| Crystal | Space group | System | Theory | Average volume per atom [Å³ per atom] | measured |
|---|---|---|---|---|---|
| zinc blende InBi | - | biaxial ε_∥ = -0.8%, (110) plane | PET-OMat-S (machine-learned potential) | 40.1 | unstrained InBi (P4/nmm): volume = 29.88 Å³/atom (diffraction) |
| 15R-ZnS | - | - | r²SCAN+D4 | 19.4 | volume = 19.85 Å³/atom (15-layer polytype, diffraction) |
| Cu₂CoSiS₄ | I4̄2m, #121 | biaxial ε_∥ = -0.8%, (001) plane | DFT-PBEsol | 16.7 | unstrained Cu2CoSiS4 (I-42m): volume = 17.87 Å³/atom (diffraction) |
| wurtzite AlSb | - | biaxial ε_∥ = -2.4%, (0001) plane | MACE-MPA-0 (machine-learned potential) | 29.0 | unstrained AlSb (F-43m): volume = 28.86 Å³/atom (diffraction) |
| TaWS₄ | P3̄m1, #164 | biaxial ε_∥ = -1.2%, (0001) plane | PBE+D3(BJ) | 17.7 | - |
| AlBNAs | P3m1, #156 | - | LAK | 12.6 | - |
| MgLaLuO4 | I4mm | - | MACE-MPA-0 (machine-learned potential) | 12.7 | - |
| AsNbSe₂Te₂ | P6̄m2, #187 | - | PBE+D3(BJ) | 23.6 | - |
| InGaAlN₃ | P3m1, #156 | ε_[0001] = +1.2%, uniaxial | DFT-PBEsol | 12.5 | - |
| Hf₂NbTi₂C₅ | R3m, #160 | biaxial ε_∥ = -0.75%, (0001) plane | DFT (r2SCAN) | 11.2 | - |
| Hf2Ni | I4/mcm | - | DFT (LDA) | 16.5 | volume = 17.95 Å³/atom (diffraction) |
| ordered Cd₀.₂₅Zn₀.₇₅Se | Pm, #6 | - | SevenNet-0 (machine-learned potential) | 25.2 | - |
| ZrPt₂SeTe₅ | P3m1, #156 | - | PBE+D3(BJ) | 25.3 | - |
| PdNi₃GeSi₃ | Pm, #6 | ε_[010] = -2%, uniaxial | PET-OMat-S (machine-learned potential) | 13.2 | - |
| CuSiSb₂ | P4/mmm, #123 | - | MACE-MPA-0 (machine-learned potential) | 20.5 | - |
| MgSiAs₂ | R3̄m, #166 | - | rSCAN | 18.7 | - |
| GaAlNP | Pmm2, #25 | - | PET-OMat-S (machine-learned potential) | 15.5 | - |
| TaMoC₂ | P3̄m1, #164 | - | SevenNet-l3i5 (machine-learned potential) | 11.4 | - |
| Ti3Nb3C4 | P-3m1 | at 2.5 GPa | MACE-MPA-0 (machine-learned potential) | 12.9 | - |
| Hf₃CN₂ | C2/m, #12 | biaxial ε_∥ = -1%, (001) plane | DFT-PBEsol | 11.4 | - |
| CsRbPb2Sn2O7 | P3 | - | DFT-PBEsol | 22.1 | - |
| Ge₂Sb₂Se₂Te₃ | Cm, #8 | - | DFT-PBEsol | 27.9 | - |
| Pb2ZrSnO6 | R3m | -0.8% biaxial strain in the (0001) plane | MACE-MPA-0 (machine-learned potential) | 14.7 | - |
| AuAlSTe | R3m, #160 | - | PET-OMAD-S (machine-learned potential) | 25.0 | - |